First-principles data

compound & symmetry & case & theory & volume [Å³/atom] & lab value \\
\hline
MnAl$_{2}$O$_{4}$ spinel & - & - & BEEF-vdW & 10 & - \\
Co2TiGa & Fm-3m & - & PET-OMat (a learned potential that was trained on PBE), at its own relaxed structure and not DFT's & 12 & volume 12.50 Å³/atom (diffraction) \\
A15 Mo$_{3}$Al & - & - & BEEF-vdW & 15 & - \\
ZrI$_{3}$ & #59 & - & LAK & 42 & ZrI3 (P63/mcm): volume 37.78 Å³/atom (diffraction) \\
hardystonite (Ca$_{2}$ZnSi$_{2}$O$_{7}$) & - & - & revPBE+D3 & 13 & volume 12.80 Å³/atom (diffraction) \\
YAB (YAl3(BO3)4) & R32 & - & PBE+D3 & 9 & volume 9.02 Å³/atom (diffraction) \\
spinel HgCr$_{2}$S$_{4}$ & - & - & r²SCAN & 19 & - \\
Heusler Co$_{2}$MnSn & - & - & LAK & 14 & volume 13.57 Å³/atom (diffraction) \\
211 MAX phase Nb$_{2}$AlC & - & - & BEEF-vdW & 15 & - \\
bowieite (Rh$_{2}$S$_{3}$) & - & - & r2SCAN0 & 15 & volume 15.54 Å³/atom (diffraction) \\
V$_{2}$GeC & #194 & - & GGA-PBE & 12 & - \\
tetragonal WB & - & - & r²SCAN & 10 & volume 10.27 Å³/atom (diffraction) \\
Sr$_{2}$(VO)$_{3}$(SeO$_{3}$)$_{5}$ & #62 & - & B3LYP & 15 & volume 14.57 Å³/atom (293 K, diffraction) \\
Mn2Al3Si3O11(OH)3 & P21/m & - & r2SCAN+U & 9 & volume 9.33 Å³/atom (diffraction) \\
L12 TaRh$_{3}$ & #221 & - & PBE0 & 14 & volume 14.38 Å³/atom (diffraction) \\
Nb$_{2}$C & #62 & - & PET-OMATPES (a learned potential that was trained on r2SCAN), at its own relaxed structure and not DFT's & 14 & - \\
alunite (KAl$_{3}$(SO$_{4}$)$_{2}$(OH)$_{6}$) & - & - & r2SCAN, at 300 K with vibrations & 10 & volume 9.42 Å³/atom (diffraction) \\
ZrAu$_{2}$ & #139 & - & r²SCAN & 19 & - \\
OsTe2 & Pa-3 & - & vdW-DF3-opt2 & 22 & volume 21.81 Å³/atom (diffraction) \\
orthorhombic Cr$_{7}$C$_{3}$ & - & - & r2SCAN+D4 & 9 & volume 9.63 Å³/atom (diffraction) \\
inverse Heusler Fe$_{2}$CoGa & - & - & vdW-DF-cx & 11 & Fe2CoGa (Fm-3m): volume 11.99 Å³/atom (diffraction) \\
Th3P4-type Hf$_{3}$N$_{4}$ & - & - & rVV10 & 11 & volume 10.75 Å³/atom (diffraction) \\
NdVO4 & I41/amd & - & r2SCAN+rVV10 & 14 & volume 14.39 Å³/atom (diffraction) \\
rock-salt SmTe & #225 & explicit 4f valence electrons & BLYP & 37 & - \\